Simulation summary

crystal & space group & system & method & remark & result & observed \\
\hline
orthorhombic Ni$_{4}$PdPtCo$_{2}$ & Pmmm & - & DFT-PBEsol & - & D$_{calc}$ 11.69 g cm⁻³; mean nearest-neighbor separation 2.537 Å; a 3.588 Å; b-axis lattice constant 3.608 Å; c-axis lattice parameter 7.181 Å; average of the 12 shortest interatomic distances from the Co site 2.542 Å & - \\
RuSi & P63/mmc & started as NiAs type & DFT-r2SCAN & - & D$_{calc}$ 7.585 g cm⁻³; mean nearest-neighbor separation 2.422 Å; a 3.318 Å; c-axis lattice parameter 5.931 Å; smallest separation between any ruthenium atom and another atom 2.422 Å & RuSi (FeSi type, P213): density = 8.25 g/cm³ \\
cubic WBa$_{3}$S$_{6}$ & Fm$\bar{3}$m & - & DFT-PBE & - & D$_{calc}$ 4.444 g cm⁻³; mean nearest-neighbor separation 2.701 Å; a 10.56 Å; S-site bond distance averaged over the first neighbor shell 2.374 Å & - \\
rhombohedral Ag$_{3}$LiO$_{2}$ & R$\bar{3}$m & - & DFT-PBE & - & D$_{calc}$ 5.995 g cm⁻³; mean nearest-neighbor separation 1.943 Å; a 6.689 Å; c-axis lattice parameter 7.775 Å; average of the 2 shortest interatomic distances from the Li site 1.798 Å & Ag3LiO2 (Ibam): density = 7.04 g/cm³ \\
hexagonal FeSbSe$_{4}$ & P$\bar{6}$m2 & - & rev-vdW-DF2 & - & D$_{calc}$ 6.127 g cm⁻³; mean nearest-neighbor separation 2.640 Å; a 3.564 Å; c-axis lattice parameter 12.16 Å; average of the 6 shortest interatomic distances from the Sb site 2.809 Å & - \\
vacancy-ordered double perovskite HfRb$_{2}$Cl$_{6}$ & Fm$\bar{3}$m & - & DFT-PBEsol & - & D$_{calc}$ 3.654 g cm⁻³; mean nearest-neighbor separation 2.691 Å; a 10.07 Å; average of the 6 shortest interatomic distances from the Hf site 2.443 Å & - \\
orthorhombic ZrSiO$_{4}$ & F222 & - & DFT-PBE & - & D$_{calc}$ 2.635 g cm⁻³; mean nearest-neighbor separation 1.741 Å; a 5.133 Å; b-axis lattice constant 10.77 Å; c-axis lattice parameter 16.73 Å; average of the 4 shortest interatomic distances from the Zr site 1.963 Å & ZrSiO4 (α, I41/amd): density = 4.7 g/cm³ \\
zinc-blende BP & F$\bar{4}$3m & - & DFT-r2SCAN & - & D$_{calc}$ 2.968 g cm⁻³; mean nearest-neighbor separation 1.965 Å; a 4.539 Å; average of the 4 shortest interatomic distances from the P site 1.965 Å & density = 2.97 g/cm³ (cubic, theoretical density), a = 4.54 Å (300 K) \\
rhombohedral Y$_{2}$Lu$_{4}$O$_{9}$ & R3 & - & DFT-PBEsol & - & D$_{calc}$ 8.872 g cm⁻³; mean nearest-neighbor separation 2.215 Å; a 6.205 Å; c-axis lattice parameter 17.20 Å; Lu-site bond distance averaged over the first neighbor shell 2.299 Å & - \\
orthorhombic VZrSi$_{2}$ & Pmc2$_{1}$ & - & DFT-PBE & - & D$_{calc}$ 5.247 g cm⁻³; mean nearest-neighbor separation 2.511 Å; a 3.715 Å; b-axis lattice constant 5.087 Å; c-axis lattice parameter 6.643 Å; average of the 7 shortest interatomic distances from the V site 2.667 Å & - \\
Ge4SSe7 & P3m1 & - & rev-vdW-DF2 & - & D$_{calc}$ 5.365 g cm⁻³; mean nearest-neighbor separation 2.566 Å; a 3.596 Å; c-axis lattice parameter 24.19 Å; average of the 6 shortest interatomic distances from the Ge site 2.570 Å & - \\
cubic GaP & Pa$\bar{3}$ & - & DFT-PBEsol & - & D$_{calc}$ 4.554 g cm⁻³; mean nearest-neighbor separation 2.324 Å; a 6.647 Å; average of the 4 shortest interatomic distances from the P site 2.378 Å & GaP (zincblende, F-43m): density = 4.13 g/cm³ (300 K) \\
Cu2InScO4 & P2/m & - & DFT-PBEsol & - & D$_{calc}$ 5.521 g cm⁻³; mean nearest-neighbor separation 1.902 Å; a 5.664 Å; b-axis lattice constant 3.258 Å; c-axis lattice parameter 6.009 Å; conventional unit cell angle β 107.9 degrees & - \\
4H-SiC & - & started as P63mc (form 1) & DFT-PBEsol & - & D$_{calc}$ 3.223 g cm⁻³; mean nearest-neighbor separation 1.884 Å; a 3.078 Å; c-axis lattice parameter 10.07 Å; smallest separation between any silicon atom and another atom 1.883 Å & density = 3.2 g/cm³ (4-layer polytype, ceramic, sintered, mixed 4H/6H, powder with 1.69 wt% O), a = 3.079, c = 10.073 Å (4H) \\
spinel Al$_{2}$CdO$_{4}$ & Fd$\bar{3}$m & - & DFT-PBEsol & - & D$_{calc}$ 5.175 g cm⁻³; mean nearest-neighbor separation 1.968 Å; a 8.394 Å; average of the 6 shortest interatomic distances from the Al site 1.944 Å & - \\
rhombohedral Fe$_{2}$BiRuO$_{6}$ & R3 & - & DFT-PBEsol & doubtful & D$_{calc}$ 7.615 g cm⁻³; mean nearest-neighbor separation 1.978 Å; a 5.285 Å; c-axis lattice parameter 14.01 Å; average of the 6 shortest interatomic distances from the Ru site 2.019 Å & - \\
cubic perovskite SrNbO3 & Pm-3m & - & DFT-PBE & - & D$_{calc}$ 5.665 g cm⁻³; mean nearest-neighbor separation 2.199 Å; a 4.061 Å; average of the 6 shortest interatomic distances from the Nb site 2.031 Å & a = 4.023 Å (cubic perovskite) \\
L12 Zn$_{3}$Ti & - & -1% uniaxial strain along [110] & DFT-PBEsol & - & D$_{calc}$ 7.095 g cm⁻³; mean nearest-neighbor separation 2.698 Å; distance from zinc to the closest atom in its first coordination shell 2.698 Å; d$_{max}$ from Zn to its first coordination shell 2.733 Å; average strain perpendicular to the loading direction 0.386 % & - \\
Ga5N4As & R3m & - & DFT (LDA) & - & D$_{calc}$ 6.208 g cm⁻³; mean nearest-neighbor separation 1.981 Å; a 3.251 Å; c-axis lattice parameter 42.06 Å; average of the 4 shortest interatomic distances from the N site 1.962 Å & - \\
monoclinic Nb$_{2}$O$_{5}$ & P2/m & - & DFT-r2SCAN & - & D$_{calc}$ 4.566 g cm⁻³; mean nearest-neighbor separation 1.921 Å; a 3.837 Å; b-axis lattice constant 3.850 Å; c-axis lattice parameter 6.775 Å; conventional unit cell angle β 105.0 degrees & density = 4.55 g/cm³ (H-Nb2O5), a = 21.08, b = 3.83, c = 19.33 Å (298 K, powder X-ray diffraction, on the paper's own axes) \\
tetragonal ordered Ba$_{0.5}$Sr$_{0.5}$PbO$_{3}$ & P4/mmm & - & DFT-r2SCAN & - & D$_{calc}$ 7.858 g cm⁻³; mean nearest-neighbor separation 2.302 Å; a 4.268 Å; c-axis lattice parameter 8.533 Å; average of the 6 shortest interatomic distances from the Pb site 2.134 Å & - \\
tetragonal AgHoTe$_{2}$ & I4$_{1}$/amd & - & DFT-PBEsol & - & D$_{calc}$ 7.903 g cm⁻³; mean nearest-neighbor separation 3.008 Å; a 6.016 Å; c-axis lattice parameter 12.26 Å; average of the 6 shortest interatomic distances from the Te site 3.027 Å & AgHoTe2 (tetragonal, AgGdTe2 type): density = 7.6 g/cm³ (X-ray) \\
trigonal CoCuRu & P3m1 & - & DFT-PBEsol & - & D$_{calc}$ 10.38 g cm⁻³; mean nearest-neighbor separation 2.498 Å; a 2.576 Å; c-axis lattice parameter 12.44 Å; average of the 12 shortest interatomic distances from the Cu site 2.580 Å & - \\
orthorhombic ordered Ga$_{0.75}$Al$_{0.25}$P$_{0.5}$Sb$_{0.5}$ & Pmm2 & - & DFT-PBEsol & - & D$_{calc}$ 4.644 g cm⁻³; mean nearest-neighbor separation 2.461 Å; a 4.083 Å; b-axis lattice constant 4.086 Å; c-axis lattice parameter 11.61 Å; average of the 4 shortest interatomic distances from the P site 2.417 Å & - \\
rock-salt LiBr & Fm-3m & - & DFT-r2SCAN & - & D$_{calc}$ 3.505 g cm⁻³; mean nearest-neighbor separation 2.740 Å; a 5.480 Å; average of the 6 shortest interatomic distances from the Li site 2.740 Å & density = 3.464 g/cm³ (298 K, given as specific gravity), a = 5.49 Å (298 K) \\
orthorhombic NbHfZrN$_{3}$ & Imm2 & - & DFT-PBEsol & - & D$_{calc}$ 9.988 g cm⁻³; mean nearest-neighbor separation 2.213 Å; a 3.163 Å; b-axis lattice constant 4.460 Å; c-axis lattice parameter 9.536 Å; average of the 6 shortest interatomic distances from the Hf site 2.209 Å & - \\
rhombohedral PbHfZn$_{2}$O$_{6}$ & R3 & - & DFT-PBEsol & - & D$_{calc}$ 8.591 g cm⁻³; mean nearest-neighbor separation 2.021 Å; a 5.347 Å; c-axis lattice parameter 14.34 Å; average of the 6 shortest interatomic distances from the Pb site 2.177 Å & - \\
Cd4Hg2S3Se3 & P3m1 & - & DFT-PBEsol & - & D$_{calc}$ 6.154 g cm⁻³; mean nearest-neighbor separation 2.564 Å; a 4.224 Å; c-axis lattice parameter 20.68 Å; average of the 4 shortest interatomic distances from the Hg site 2.614 Å & - \\
monoclinic AlCu$_{2}$Co & P2/m & - & DFT-PBE & - & D$_{calc}$ 7.343 g cm⁻³; mean nearest-neighbor separation 2.482 Å; a 4.071 Å; b-axis lattice constant 2.838 Å; c-axis lattice parameter 4.226 Å; conventional unit cell angle β 99.46 degrees & - \\
calcite-type ZnCO$_{3}$ & - & - & DFT-r2SCAN & - & D$_{calc}$ 4.440 g cm⁻³; mean nearest-neighbor separation 1.454 Å; a 4.661 Å & density = 4.4 g/cm³ (298 K), a = 4.66, c = 14.99 Å (smithsonite) \\
tetragonal Hg$_{2}$MgN$_{2}$ & I4/mcm & - & DFT-PBE & - & D$_{calc}$ 8.583 g cm⁻³; mean nearest-neighbor separation 2.326 Å; a 7.400 Å; smallest separation between any mercury atom and another atom 2.109 Å & - \\
cubic PbCo & Pm$\bar{3}$m & - & DFT-PBEsol & - & D$_{calc}$ 12.95 g cm⁻³; mean nearest-neighbor separation 2.809 Å; a 3.244 Å; average of the 8 shortest interatomic distances from the Pb site 2.809 Å & - \\